First-principles data

At the r2SCAN level, Ca3Ta2O3S4 (space group P63) shows a ΔEf of -2.3 eV atom⁻¹.
According to AM05, Na2TlFeO4 (space group P2/m) has a net spin moment of 0.0 μB/atom.
According to HSE06, CaN6 (space group Fddd) (-3.6% biaxial strain in the (100) plane, other dimensions held) has an average distance from each atom to its closest neighbor of 1.352 Å, a min. Ca–1NN distance of 2.463 Å and a longest Ca–neighbour distance in the first coordination sphere of 2.574 Å.
According to r2SCAN, USSe (space group Pnma, no. 62) has a V/N of 22 Å³ per atom.
At the r2SCAN level, Fe2Mn (space group C2/m, no. 12) (+1.5% uniaxial deformation along [010]) shows a net spin moment of 0.0 μB/atom.
According to mBEEF, MgGaAlSe2TeS (space group P1, no. 1) (P1 ordering, 50% unlike pairs) (remark: doubtful: it includes the strain energy of another functional's geometry) has a ΔEf of -0.9 eV atom⁻¹.
According to PBEsol, InMoN2 (space group R-3m) has a DOS near EF (about ±0.2 eV) of 0.587 states/eV per atom and a mean Fermi velocity ⟨vF⟩ of 3.769 10⁵ m/s.
According to PBEsol, Ti4B3C (space group Pm-3m) (on the lattice of Hf4B3C) has a DOS near EF (about ±0.2 eV) of 0.623 states/eV per atom.
At the TPSSh level, CaBi2TiO6 (space group R3, no. 146) (at 16 GPa) shows a calculated Eg of 3.6 eV.
At the r2SCAN level, CaIrPb2 (space group Cmcm, no. 63) ((001) plane strained biaxially by -2%) shows a calculated Eg of 0.0 eV.
At the mTASK level, Ti2Fe2Ir2AlGa (space group P-4m2) shows a calculated Eg^dir of 0.622 eV.
According to MACE-MPA-0 (machine-learned potential), Ni6Al5Sn (space group Cmmm, no. 65) has a ΔEf of -0.5 eV atom⁻¹.
At the TPSS level, BeCuGaTe3 (space group Cc, no. 9) shows a calculated Eg of 0.9 eV.
According to r2SCAN, SrCu2GeSb2 (space group P-3m1) has a V/N of 23 Å³ per atom.
At the optB88-vdW level, MnPt9Au2 (space group P4/mmm, no. 123) ((100) plane strained biaxially by +1.5%) shows a calculated Eg of 0.0 eV.
According to PBEsol, Mg2CdZn2Se5 (space group I-4m2) has a ΘD (elastic) of 234.0 K.
According to r2SCAN+rVV10, C6H14Fe2N4O4Te2 (space group P-1, no. 2) (remark: doubtful) has an electron effective mass m* of 6.96 m0.
According to PBEsol, W5MoN6 (space group P3m1, no. 156) ((0001) plane strained biaxially by +1%) has a DOS near EF (about ±0.4 eV) of 0.677 states/eV per atom, an E_strain of 3.123 meV per atom and an average in-plane stress (tensile positive) of 4.266 GPa.
According to HSE06, InAl6Sb7 (space group R3, no. 146) has a calculated Eg^dir of 1.967 eV and a reciprocal of the direction-averaged inverse hole effective mass of 0.184 m0.
According to PBEsol, Sr2Pt4SnGeSi2 (space group P-4m2) (at 16 GPa) has a V/N of 17 Å³ per atom.
According to r2SCAN, FeCr2SnO6 (space group R3, no. 146) has a mass density of 5.875 g/cm^3, an average distance from each atom to its closest neighbor of 1.996 Å, a cell parameter a of 5.146 Å, a unit cell dimension c of 13.85 Å and a mean bond length between the Fe site and its 6 nearest neighbours of 2.116 Å.
At the HISS+SOC level, BaCaTaNbO6 (space group F-43m, no. 216) (+1% uniaxial deformation along [001]) shows a calculated Eg of 0.0 eV.
At the SCAN level, V2CoNi2Si4 (space group P3m1, no. 156) shows a ΔEf of -0.2 eV atom⁻¹.
At the BEEF-vdW level, V5Cu (space group P4/mmm, no. 123) shows a V/N of 13 Å³ per atom.
According to r2SCAN, LuSF (space group R-3m) (+2.25% shear strain between [0001] and [11-20]) has an average distance from each atom to its closest neighbor of 2.479 Å, a min. S–1NN distance of 2.672 Å and a longest S–neighbour distance in the first coordination sphere of 2.702 Å.
At the CHGNet 0.3.0 (machine-learned potential) level, FeCoPdNi (space group P2/m) (-0.5% biaxial strain in the (001) plane) shows a V/N of 12 Å³ per atom.
At the HSE06@PBE level, Ga2TeSe (space group P6_3mc, no. 186) shows a calculated Eg^dir of 1.070 eV. In experiments on GaTe0.5Se0.5 (alloy, monoclinic, C2/m), the band gap is 1.8 eV (nanostructure, photoluminescence).
According to WC, SrCa3Ir2Ag2N2 (space group Pmma, no. 51) (remark: doubtful: it includes the strain energy of another functional's geometry) has a ΔEf of -0.6 eV atom⁻¹.
At the TM level, rock-salt TiC (space group Fm-3m) (-0.5% uniaxial strain along [110]) shows a V/N of 10 Å³ per atom. In the lab, unstrained TiC (Fm-3m) shows a volume of 10.13 Å³/atom (diffraction).
According to MS0, Ti2V2C3 (space group R3m) (at 3 GPa) has a V/N of 10 Å³ per atom.
At the PBEsol level, Lu4Co2NiZn (space group R-3m, no. 166) (at the lattice parameters of Sc4Co2NiZn) shows an incompressibility of 165 GPa.
According to HISS, C16H11ClO (space group P1, no. 1) has a calculated Eg^dir of 3.364 eV and a reciprocal of the direction-averaged inverse hole effective mass of 2.553 m0.